1. ZnHg3Se2Te2 in #8: DFT-LDA cell volume per atom 29 A^3/atom
2. Al3PtNiRu in #12: r²SCAN cell volume per atom 13 A^3/atom
3. In2Al2PAs3 in #6: MACE-MPA-0 (machine-learned potential) cell volume per atom 26 A^3/atom
4. Li4SeS3 in #156: GGA-PBEsol cell volume per atom 17 A^3/atom
5. In3SbP2 in #119: r²SCAN cell volume per atom 29 A^3/atom
6. Ga2InScO6 in #8: GGA-PBEsol cell volume per atom 12 A^3/atom
7. Nb5SiC6 in #157: MACE-MPA-0 (machine-learned potential) cell volume per atom 13 A^3/atom
8. TiHfGe2O8 in #119: GGA-PBE cell volume per atom 11 A^3/atom
9. Zn2SSe in #160: Stillinger-Weber (force field) cell volume per atom 21 A^3/atom
10. Pd2SrAsP in #42: GGA-PBEsol cell volume per atom 18 A^3/atom
11. H2P2ZrO6 in #164: PBE+D3(BJ) cell volume per atom 13 A^3/atom [measured: volume = 12.89 Å³/atom (diffraction)]
12. strontium in #225: GGA-PBE cell volume per atom 55 A^3/atom [measured: volume = 56.32 Å³/atom (diffraction)]
13. Zn2SnO3 in #8: DFT-LDA cell volume per atom 13 A^3/atom
14. In4AsN3 in #215: SevenNet-l3i5 (machine-learned potential) cell volume per atom 19 A^3/atom
15. AuCa2N in #63: PBEsol+D3 cell volume per atom 19 A^3/atom [measured: volume = 19.89 Å³/atom (diffraction)]
16. aluminum nitride in #225: PBE+D3 cell volume per atom 8 A^3/atom [measured: AlN (P63mc): volume = 10.43 Å³/atom (diffraction)]
17. titania(B) in #12: rigid-ion Morse (force field) (remark: doubtful: it relaxed to a cell whose proportions differ from the given one's by over 8%) cell volume per atom 12 A^3/atom [measured: TiO2 (P42/mnm): volume = 10.40 Å³/atom (diffraction)]
18. zinc tin nitride in #160: MACE-MPA-0 (machine-learned potential) cell volume per atom 14 A^3/atom
19. Al6InCd2Sr3Sb3 in #157: PET-OMAD-S (machine-learned potential) cell volume per atom 27 A^3/atom
20. V3Sb2 in #166: r²SCAN cell volume per atom 18 A^3/atom
21. MoW2Si6 in #12: SevenNet-0 (machine-learned potential) cell volume per atom 14 A^3/atom
22. Al3InAs3Sb in #8: GGA-PBEsol (remark: doubtful: two programs disagree under PBEsol) cell volume per atom 26 A^3/atom
23. bismuth arsenide in #160: PET-OMAD-S (machine-learned potential) cell volume per atom 27 A^3/atom
24. La4SeSO12 in #5: MACE-MPA-0+D3(BJ) (machine-learned potential) cell volume per atom 14 A^3/atom
25. Pb2SbAs3O12 in #149: GGA-PBEsol cell volume per atom 13 A^3/atom
26. praseodymium sesquioxide in #164: GGA-PBEsol cell volume per atom 14 A^3/atom [measured: Pr2O3 (P321): volume = 15.40 Å³/atom (diffraction)]
27. Sn4Pd4TiZr3 in #215: MACE-MPA-0 (machine-learned potential) cell volume per atom 21 A^3/atom
28. ZnGeO2 in #6: GGA-PBEsol cell volume per atom 14 A^3/atom
29. ScAlO3 in #12: GGA-PBE cell volume per atom 11 A^3/atom [measured: ScAlO3 (Pnma): volume = 9.30 Å³/atom (diffraction)]
30. NiAl in R-3m: GGA-PBE cell volume per atom 12 A^3/atom [measured: NiAl (Pm-3m): volume = 11.96 Å³/atom (diffraction)]
31. MnFeTe2 in P-3m1: GGA-PBEsol cell volume per atom 19 A^3/atom
32. SnC3Si8 in #21: PET-OMat-S (machine-learned potential) cell volume per atom 16 A^3/atom